Computed values

MnAu2Ga (No. 225) by PBEsol+SOC → net magnetic moment 0.99 μB per atom
LaMnSbO6 (No. 149), (10-10)-plane biaxial strain: -2% by HSE06 → net magnetic moment 0.33 μB per atom
τ-MnAl (P4/mmm), -2.4% biaxial strain in the (110) plane by r²SCAN → net magnetic moment 1.31 μB per atom
MoTeS4 (No. 10), (100)-plane biaxial strain: +2% by HSEsol → net magnetic moment 0.33 μB per atom
HfMnAu4 (No. 123), external pressure of 4 GPa by r²SCAN → net magnetic moment 0.69 μB per atom
Na2AuCoO4 (No. 6) by r2SCANh → net magnetic moment 0.00 μB per atom
MgMoNi2C (P4/mmm), on the lattice of MgFeNi2C by PBEsol+SOC → net magnetic moment 0.20 μB per atom
TiCoGe (No. 189), (0001)-plane biaxial strain: +3.6% by r²SCAN (remark: doubtful: the cells may be in different spin or electronic states, so their differences needn't come from the stated change) → net magnetic moment 0.51 μB per atom
MnGa12 (No. 204) by r²SCAN → net magnetic moment 0.22 μB per atom
CoGa2Se4 (No. 121), (001)-plane biaxial strain: -1.5% by r2SCAN+rVV10 → net magnetic moment 0.00 μB per atom
MgVO2 (No. 12) by PBEsol+U → net magnetic moment 0.00 μB per atom
ScTi (No. 187), 3:3 superlattice by PBEsol → net magnetic moment 0.13 μB per atom
AlCoF6 (R-3) by HSE06 → net magnetic moment 0.50 μB per atom
Rh2Cu3 (No. 139), external pressure of 16 GPa by TASK (remark: doubtful) → net magnetic moment 0.31 μB per atom
CoPdSi (No. 216), cell parameters taken from IrPdSi by SCAN → net magnetic moment 0.14 μB per atom
Nb2V2Au3 (No. 156) by mTASK (remark: not the ground state; doubtful) → net magnetic moment 0.56 μB per atom
CdRhNiHg (No. 216), cell parameters taken from CdRhNiIn by rSCAN → net magnetic moment 0.00 μB per atom
BaV2F6 (No. 162) by M06-SX (remark: not the ground state) → net magnetic moment 0.67 μB per atom
hcp Co (P63/mmc) by mBEEF → net magnetic moment 1.70 μB per atom [experimental value: saturation moment per atom 1.716 μB (saturation value at 0 K)]
MnNi3Ga2 (P-3m1), +0.75% biaxial strain in the (0001) plane by MS-PBEl → net magnetic moment 0.75 μB per atom
Zn5NiO6 (No. 12) by WC → net magnetic moment 0.17 μB per atom
ScMn2Si2 (I4/mmm), on the lattice of ErMn2Si2 by MVS → net magnetic moment 1.10 μB per atom
CsLiMnTe2 (No. 119), +1.6% biaxial strain in (001), no Poisson relaxation by PBEsol (remark: not the ground state) → net magnetic moment 1.00 μB per atom
CoIrF6 (No. 148), external pressure of 3 GPa by r²SCAN → net magnetic moment 0.50 μB per atom
TaFeIr2 (No. 119) by vdW-DF-cx+SOC (remark: not the ground state) → net magnetic moment 0.51 μB per atom
L21 TaCo2Al, (001)-plane biaxial strain: -0.75% by M06-SX → net magnetic moment 0.50 μB per atom [experimental value: unstrained TaCo2Al (Fm-3m): saturation moment per atom 0.375 μB]
Li3RhO4 (Cmmm) by r2SCAN+D3(BJ) → net magnetic moment 0.00 μB per atom
CrNi3 (Pm-3m), on the lattice of CrIr3 by r²SCAN (remark: doubtful: the cells may be in different spin or electronic states, so their differences needn't come from the stated change) → net magnetic moment 1.27 μB per atom
LaTiO (P4/nmm) by PBEsol → net magnetic moment 0.29 μB per atom
PrFe2 (No. 227) by HSE06 (remark: doubtful: the run may have ended in a false, metastable or unconverged electronic or spin state) → net magnetic moment 1.42 μB per atom
Ni2Co3 (I4/mmm) by LDA → net magnetic moment 1.22 μB per atom [experimental value: Co0.6Ni0.4 (alloy, Fm-3m): saturation moment per atom 1.33 μB]
Mn2AgAl3 (No. 123) by LDA → net magnetic moment 0.64 μB per atom